{"compound": "4H-SiC", "space_group": "P63mc", "system": "interstitial Fe, net spin 3 μB at charge +1 and 2 μB at charge 0, in a metastable form at charge 0", "method": "DD-r²SCAN", "remark": "such barriers missed their lab check, and real ones can be far lower", "classical capture barrier from the configuration-coordinate curves (electron capture at charge +1) [eV]": 0.92, "Marcus capture barrier (electron capture at charge +1) [eV]": 0.38, "classical capture barrier from the configuration-coordinate curves (hole capture at charge 0) [eV]": 1.58, "Marcus capture barrier (hole capture at charge 0) [eV]": 2.17}
{"compound": "Ti + Rh system (two neutral atoms in free space)", "system": "lowest electronic state found, relative to the separate atoms", "method": "scalar-relativistic CCSD(T)", "remark": "not checked against measurements; less sure, as one determinant describes the pair poorly", "interaction energy (1.4 Å apart) [eV]": 8.510, "interaction energy (1.6 Å apart) [eV]": -1.046, "interaction energy (1.8 Å apart) [eV]": -3.653}
{"compound": "gaseous TMDSO", "system": "name: 1,1,3,3-tetramethyldisiloxane", "method": "ωB97M-V//ωB97X-D3(BJ)", "vertical ionization energy [eV]": 10.12, "adiabatic ionization energy [eV]": 9.39}
{"compound": "gaseous Zr(vinyl)(OMe)3", "system": "name: trimethoxo(vinyl)zirconium", "method": "ωB97X-D3(BJ)", "Hirshfeld charge on the Zr atom [e]": 0.82, "Hirshfeld charge on the vinyl ligand [e]": -0.22, "Hirshfeld charge on each methoxo ligand [e]": -0.20}
{"compound": "rutile SnO₂", "system": "Sn vacancy (V_{Sn}), charge -3, spin 1/2, about C1 symmetry, nucleus: Sn with 6 O at 2.04 to 2.08 Å, 3.97 Å from the atom with the most spin", "method": "DD-PBE0 on HSE06 geometries", "remark": "the isotropic part lacks core polarization", "isotropic ¹¹⁹Sn hyperfine coupling a [MHz]": 21.1, "axial ¹¹⁹Sn hyperfine coupling b (A∥ = a + 2b) [MHz]": -0.31}
{"compound": "gas-phase dissociative electron attachment e⁻ + RuCpCl(CO) → RuCl(CO) + Cp⁻", "method": "PBE0-D3(BJ)//ωB97X-D3(BJ)", "remark": "not checked against measurements; a ground state's spin is unsure", "thermochemical threshold energy at 0 K [eV]": 2.18}
{"compound": "Mo (110), bare", "system": "reaction EtOH → OEt* + H* (by O-H scission; EtOH = ethanol), 1.12 nm² cell", "method": "r²SCAN+rVV10", "remark": "not checked against measurements", "reaction energy (from the separated reactants to the adsorbed products) [eV]": -2.75}
{"compound": "ferroelectric orthorhombic HfO₂", "system": "F at the O position adjacent to a Hf vacancy (F_{O}–V_{Hf}), in its lowest form at each charge", "method": "r2SCAN", "remark": "not checked against measurements", "lowest principal value of the elastic dipole (positive if it expands the crystal) (charge -1, Fermi level at the valence band top) [eV]": -2.2, "middle principal value of the elastic dipole (positive if it expands the crystal) (charge -1, Fermi level at the valence band top) [eV]": 7.2, "highest principal value of the elastic dipole (positive if it expands the crystal) (charge -1, Fermi level at the valence band top) [eV]": 14.3}
{"compound": "amorphous SiO2 with 4.1 OH per nm²", "system": "reaction O-H* + Zr(NMe2)4 → O-Zr(NMe2)3* + HNMe2 (Zr(NMe2)4 = tetrakis(dimethylamido)zirconium) at a full inhibitor layer of bis(dimethylamino)dimethylsilane (bound by SiMe2(NMe2)2 + H* → SiC4H12N* + C2H7N; 2.1 per nm²), less one molecule per cell,, 1.45 nm² cell, gas at 10 Pa", "method": "transition-state theory on rev-vdW-DF2//r²SCAN+rVV10", "remark": "not checked against measurements; an upper limit; one patch of a glass that a learned potential made; the reference layer relaxed to a lower form; the slab has a lower form; with estimated vibrations", "log10 of the net rate per site in s⁻¹, ignoring competing reactions (150 °C)": 4.2, "log10 of the net rate per site in s⁻¹, ignoring competing reactions (250 °C)": 4.1, "log10 of the net rate per site in s⁻¹, ignoring competing reactions (350 °C)": 4.1}
{"compound": "wurtzite BeO", "space_group": "P6₃mc", "system": "interstitial H atom (Hᵢ), charge -1, C3v symmetry, local vibrational mode: the highest of 2, 2-fold degenerate", "method": "r2SCAN", "harmonic wavenumber [cm-1]": 2070, "harmonic wavenumber (from the fewer displacements used to compare functionals) [cm-1]": 2072, "harmonic wavenumber (D in place of the defect's H) [cm-1]": 1489}
{"compound": "wurtzite ZnO", "system": "Mg at the Zn position adjacent to Mg at the Zn position (Mg_{Zn}–Mg_{Zn}), charge 0, atom: Mg with 4 O at 1.96 Å, part of the defect", "method": "HSE06 ΔSCF on r²SCAN geometries", "remark": "such values missed their lab check, which had only other elements; the frozen core may make Mg's shifts 10 to 20% too large", "core-level Mg 2p binding-energy shift (relative to Mg on Zn's site at charge 0) [eV]": 0.01}
{"compound": "hexagonal La₂O₃", "system": "Si at the La position adjacent to an interstitial H atom (Si_{La}–Hᵢ), in its lowest form at each charge", "method": "r2SCAN", "remark": "not checked against measurements", "lowest principal value of the elastic dipole (positive if it expands the crystal) (charge +2, Fermi level at the valence band top) [eV]": -11.0, "middle principal value of the elastic dipole (positive if it expands the crystal) (charge +2, Fermi level at the valence band top) [eV]": -7.9, "highest principal value of the elastic dipole (positive if it expands the crystal) (charge +2, Fermi level at the valence band top) [eV]": 7.8}
{"compound": "aqueous cleavage of the Ge-Ge bond of Ge(GeH3)(OH)2-GeH3 (a cluster model of germanium) by HF with H3O⁺", "system": "3 further explicit waters, etchant at 1 mol/L, its parts already together, associative path", "method": "LC-ωPBE-D3(BJ)/SMD//B3LYP-D4", "remark": "this method missed its lab check; in ωB97M-V/SMD it lies below a neighboring minimum, so is no barrier from that side", "Gibbs energy of the third transition state relative to the separated reactants (2 H transfers, 25 °C) [kJ/mol]": 148.5}
{"compound": "amorphous form of InGaZnO₄", "system": "Ga atom (bonded to 4 O; 2.92 Å from the defect) at interstitial H (charge -1; as a hydroxyl; nearest metals Ga at 2.5 Å, Ga at 2.5 Å, Ga at 2.8 Å, Ga at 2.9 Å and In at 3.0 Å)", "method": "HSE06 on r²SCAN geometries", "remark": "such values missed their lab check; a learned potential made the glass; metals trap two of the electrons, and in HSE06 such forms are almost never as stable as charge +1; includes a lasting rearrangement of the glass; the sign means little, as η is near 1", "quadrupole coupling C_Q of ⁷¹Ga [MHz]": -13.6}
{"compound": "phosphosilicate glass with one P to eight Si (modelled as Si32P4O74)", "system": "reaction P-O + H2 → P-H + H-O of one molecule with one P-O bond, at one 1.58 Å bond picked for a low product, with the attacked P bonded to 4 O, and the leaving O to 1 P and 1 Si at an angle of 147° to the bond", "method": "transition-state theory on r²SCAN+rVV10", "remark": "not checked against measurements; the glass is a bond-switching model; the highest of 2 saddles; the H passes by way of another atom; a higher saddle may lie on the way; no tunnelling or back reaction", "log10 of the prefactor in s⁻¹ (including the zero-point term, 900 °C)": 11.6}
{"compound": "Ca₃Hg₂", "space_group": "P4/mbm", "system": "r2SCAN structure", "method": "r²SCAN with spin–orbit coupling", "product ρλ of resistivity and mean free path (constant mean free path, along a) [×10⁻¹⁶ Ω m²]": 23.4, "product ρλ of resistivity and mean free path (constant mean free path, along c) [×10⁻¹⁶ Ω m²]": 18.3, "product ρλ of resistivity and mean free path (constant mean free path, from the conductivity's mean over directions) [×10⁻¹⁶ Ω m²]": 21.4}
{"compound": "Ni(CH₃N(CH₃)CH₂CHN(CH₃)CH₃)Cl₂* → NiCl₂* + CH₃N(CH₃)CH₂CHN(CH₃)CH₃* on the Al/Ni-terminated NiAl(110) surface", "method": "rev-vdW-DF2", "remark": "this method missed its lab check; the barrier may be far too high, as the path may not begin at the reactant's lowest pose", "activation barrier from the adsorbed reactant [eV]": 1.19}
{"compound": "non-crystalline sp² BN", "system": "one Ne atom", "method": "rev-vdW-DF2 on r²SCAN+rVV10 geometries", "remark": "not checked against measurements; the glass is a bond-switching model; in some cells counted from a lower form of the glass", "solution energy at the lowest site (from the free gas, negative if bound, median over 5 cells) [eV]": -0.13}
{"compound": "LaZn₂Al₂", "space_group": "I4/mmm", "method": "r2SCAN", "lattice constant a [Å]": 4.249, "lattice constant c [Å]": 10.946, "measured": "a = 4.292, c = 11.015 Å (diffraction)"}
{"compound": "CuAl₂", "space_group": "I4/mcm", "system": "suspended (110)-oriented film, 3.96 nm in thickness,, 37 atomic layers, both faces Al-terminated and cut 1.35 Å above the next Al layer, 300 K, current along [001]", "method": "r2SCAN", "remark": "not checked against measurements", "ballistic conductance per width [G₀/nm]": 42.2, "ballistic conductance per cross-sectional area [×10¹⁵ S/m²]": 0.827, "ratio to the bulk's ballistic conductance per area": 0.742, "ratio to the bulk's conductivity (at the same constant relaxation time)": 0.628}
{"compound": "Pca2_1 ZrO₂ (110) slab in vacuum (10 cation layers)", "system": "polar axis c, bare", "method": "r²SCAN+rVV10", "remark": "not checked against measurements", "surface stress along the cell's 5.08 Å edge (positive if tensile) [N/m]": -2.31, "surface stress perpendicular to the cell's 5.08 Å edge (positive if tensile) [N/m]": 0.76, "magnitude of the shear surface stress along the cell's 5.08 Å edge [N/m]": 0.02}
{"compound": "gaseous RhHF2", "system": "name: difluorohydridorhodium", "method": "ωB97M-V//ωB97X-D3(BJ)", "Rh 4d share of the orbital emptied by vertical ionization [%]": 70, "F 2p share of the orbital emptied by vertical ionization [%]": 16, "Rh 5s share of the orbital emptied by vertical ionization [%]": 8, "H 1s share of the orbital emptied by vertical ionization [%]": 5, "root-mean-square radius of the orbital emptied by vertical ionization [Å]": 1.2}
{"compound": "the gas-phase oxidative addition Ru(C2H5)Cp(CO) + HCl → RuH(C2H5)CpCl(CO)", "method": "r²SCAN-D4//ωB97X-D3(BJ)", "remark": "the same calculation in ωB97M-V missed its lab check on activation energies", "activation enthalpy at 298 K (from separated reactants, singlet path) [kJ/mol]": 25.5}
{"compound": "gaseous HfCl3(NEtMe)", "system": "name: trichloro(ethylmethylamido)hafnium", "method": "ωB97X-D3(BJ)", "Hirshfeld charge on the Hf atom [e]": 0.65, "least positive Hirshfeld charge on one Cl atom [e]": -0.21, "most positive Hirshfeld charge on one Cl atom [e]": -0.19, "Hirshfeld charge on the ethylmethylamido ligand [e]": -0.03}
{"compound": "W (110), bare", "system": "reaction phenol → OPh* + H* (by O-H scission), 1.13 nm² cell, gas at 10 Pa", "method": "transition-state theory on r²SCAN+rVV10", "remark": "this method missed its lab check on sticking probabilities", "log10 of the net rate per site in s⁻¹, ignoring competing reactions (150 °C)": 4.4, "log10 of the net rate per site in s⁻¹, ignoring competing reactions (250 °C)": 4.4, "log10 of the net rate per site in s⁻¹, ignoring competing reactions (350 °C)": 4.3, "log10 of the net rate per site in s⁻¹, ignoring competing reactions (450 °C)": 4.3}
{"compound": "the gas-phase addition MoOF4 + CH3OH → Mo(CH3O)(OH)F4", "method": "ωB97X-D3(BJ)", "Hirshfeld charge on the Mo in the product [e]": 1.07}
{"compound": "rearranged form of amorphous Si3N4 with NH2 and NH, after replacing 3.4 NH2 per nm² by Cl", "system": "reaction NH2(surface) + HCl(g) → Cl(surface) + NH3(g), 1.16 nm² cell", "method": "rev-vdW-DF2//r²SCAN+rVV10", "remark": "not checked against measurements; a rebuilt layer, which a real surface needn't reach; its edge-sharing tetrahedra may be unusually reactive; one patch of a glass that a learned potential made", "mean reaction energy (from zero up to this coverage) [eV]": -0.38, "mean reaction energy (from 2.6 per nm² up to this coverage) [eV]": -0.25}
{"compound": "acac adlayer on mixed Co/Si-terminated CoSi₂(110)", "system": "1.21 nm² cell, acac: acetylacetonate", "method": "optB88-vdW//rev-vdW-DF2", "remark": "not checked against measurements; the surface itself rearranges", "mean formation energy per adsorbate (4.1 per nm², against CH4(g), H2O(g) and H2(g)) [eV]": 4.39}
{"compound": "cyclo[CCCH₂CH₂CCHCH₂CH]* + O* → cyclo[CCCH₂CHCCHCH₂CH]* + OH* on Ir(111)", "method": "harmonic transition-state theory on optB88-vdW//rev-vdW-DF2", "remark": "the same calculation in rev-vdW-DF2 missed its lab check on barriers; the barrier may be too low, as DFT didn't follow the whole path", "log10 of the forward rate constant in s⁻¹ (200 °C, per site at unit coverages)": -1.8, "log10 of the forward rate constant in s⁻¹ (300 °C, per site at unit coverages)": 0.8, "log10 of the forward rate constant in s⁻¹ (400 °C, per site at unit coverages)": 2.7, "log10 of the backward rate constant in s⁻¹ (300 °C, per site at unit coverages)": 3.8}
{"compound": "clean (110) surface of RuAl", "system": "Al atom (bonded to 3 Cl, and to 2 Ru and Al of the surface) of intact adsorbed AlCl3, coverage 1.00 per nm²", "method": "r²SCAN+rVV10", "remark": "at best metastable, as a reacted form is lower", "shortest bond length Al-Cl [Å]": 2.16, "longest bond length Al-Cl [Å]": 2.19, "bond length Al-Ru (to the surface) [Å]": 2.60, "bond length Al-Al (to the surface) [Å]": 2.67, "height above the adsorbate-free surface's top heavy atom [Å]": 2.1}
{"compound": "Ru in place of one Cu atom 2.1 Å below the Cu(111) surface", "method": "rev-vdW-DF2", "remark": "this method missed its lab check on pure metals", "substitution energy (Ru taken from solid Ru, Cu returned to solid Cu) [eV]": 1.16, "segregation energy (from the like site 4.1 Å deep, negative if this site is favored) [eV]": 0.17}
{"compound": "amorphous TiO₂ with 4.1 OH/nm²", "system": "tetraisopropoxohafnium adsorbed, 1.46 nm² cell", "method": "transition-state theory on ωB97M-V//r²SCAN+rVV10", "remark": "not checked against measurements; one patch of a glass that a learned potential made", "Arrhenius activation energy of molecular desorption (250 °C) [eV]": 2.97, "log10 of the rate constant of molecular desorption in s⁻¹ (150 °C)": -11.9, "log10 of the rate constant of molecular desorption in s⁻¹ (250 °C)": -5.1, "log10 of the rate constant of molecular desorption in s⁻¹ (350 °C)": -0.5, "log10 of the rate constant of molecular desorption in s⁻¹ (450 °C)": 2.7}